Calculated properties

When a neutral C interstitial in Be5Pd (Cm) (under -0.5% of biaxial strain in the (110) plane, 36-atom cell) is calculated with PBE, the greatest distance moved by any host atom is 0.527 Å.
When substitutional Ga on the Si site in quartz (SiO2) (P3_221, no. 154) (1-in-9 replacement) is calculated with r2SCAN, the M_tot per cell is 1 μB and the largest local magnetic moment (spin contribution) is 0.193 μB.
We ran PBE on substitutional Te on the S site in tetragonal Zn2SSe (P-4m2, no. 115) (1-in-8 replacement) and found that its cell parameter a is 3.983 Å, its c-axis length is 5.635 Å, its ⟨d⟩ from the doped site to its 4 NNs is 2.617 Å and its per-atom volume change ΔV/V0 is 2.452 %.
We ran PBEsol on tetragonal CsKF2 (P4/mmm, no. 123) and found that its average electron effective mass is 0.47 m_0.
When N substituting for O in HfOTe (P3m1) (11.1% N) is calculated with r2SCAN, the DOS within ~0.4 eV of EF is 0.113 states/eV per atom.
When a slab model of the (11-20) surface of CdSnSb2 (thickness ≈ 7 Å, indices referred to the ordered cell) is calculated with PBE+D3(BJ) (remark: doubtful: the k-mesh, or the interpolation on it, may be too coarse), the DOS within ~0.2 eV of EF is 0.538 states/eV per atom.
Measurements on InAs (F-43m) find a surface energy of 0.43 J/m² (single crystal, (110) face, indentation). We ran WC on the (10-10) facet of wurtzite InAs (14.9 Å thin film) (remark: doubtful: it includes the strain energy of another functional's geometry) and found that its specific surface energy is 0.47 J/m².
We ran PBE+D3 on a sheet of SnBeS2 (Cm) (1 layer) and found that its computed electronic band gap is 1.65 eV.
When hexagonal LiMgCo12P8 (P-6m2, no. 187) is calculated with LDA, the computed electronic band gap is 0.00 eV.
When Al6P3SbAs2 (Pm) is calculated with PBE, the hole effective mass (harmonic mean over directions) is 0.302 m_0 and the ΔE_mix vs. Pm Al2PAs and Pm Al2PSb is 12.45 meV/atom.
Experimentally, ZrSiO4 (I41/amd) has a volume of 10.90 Å³/atom (diffraction). We ran MACE-MPA-0 (machine-learned potential) on orthorhombic ZrSiO4 (Pmc2_1, no. 26) and found that its cell volume per atom is 17.9 Å³/atom.
When the (001) facet of monoclinic GaAlS3 (C2/m, no. 12) (20.6 Å thin film) is calculated with HSE06@PBE, the computed electronic band gap is 2.31 eV.
We ran PBE on substitutional Sb on the Mn site in rhombohedral MnSe (R-3m, no. 166) (1-in-14 replacement) and found that its M_tot per cell is 4.053 μB and its largest local magnetic moment (spin contribution) is 4.064 μB.
When a free-standing 2D crystal of orthorhombic AgBiOCl2 (Cmcm, no. 63) (1L) is calculated with r²SCAN+D3(BJ), the CBM depth below vacuum is 3.59 eV.
We ran PBEsol on monoclinic Ga6P3SbAs2 (Pm, no. 6) and found that its cell volume per atom is 22.2 Å³/atom.
When a free-standing 2D crystal of GeSe is calculated with PBE, the CBM depth below vacuum is 3.25 eV.
When trigonal WMo3S4Se4 (P3m1, no. 156) is calculated with PBE+D3(BJ), the cell parameter a is 3.212 Å and the c-axis length is 24.85 Å.
When rhombohedral Na2Li2TaNb3O12 (R3, no. 146) is calculated with LDA, the computed electronic band gap is 3.18 eV.
When substitutional Ga on the In site in a sheet of InSe (1-in-16 replacement) is calculated with PBEsol, the VBM depth below vacuum is 5.43 eV.
We ran WC on a neutral Cs vacancy in Cs2O (R-3m) (36-atom cell) and found that its M_tot per cell is 0.991 μB and its largest local magnetic moment (spin contribution) is 0.172 μB.
We ran PBE+D3(BJ) on the (010) facet of orthorhombic AuCuSn2 (Imm2, no. 44) (15.7 Å thin film) and found that its E_vac − EF is 4.49 eV.
Experiment gives bulk CuGaS2 (chalcopyrite, I-42d) a band gap of 2.4 eV (direct). We ran revPBE on the (110) facet of chalcopyrite CuGaS2 (5.7 Å thin film) and found that its computed electronic band gap is 1.09 eV.
When the (100) facet of monoclinic ZrTiO4 (C2/m, no. 12) (15.4 Å thin film) is calculated with PBE, the specific surface energy is 1.04 J/m².
When the (010) surface of PtPd2Hg (C2/m) (4.4 Å film) is calculated with PBE, the ⟨dNN⟩ is 2.741 Å, the height difference between the highest and lowest nuclei in the film is 3.216 Å and the minimum interatomic distance is 2.578 Å.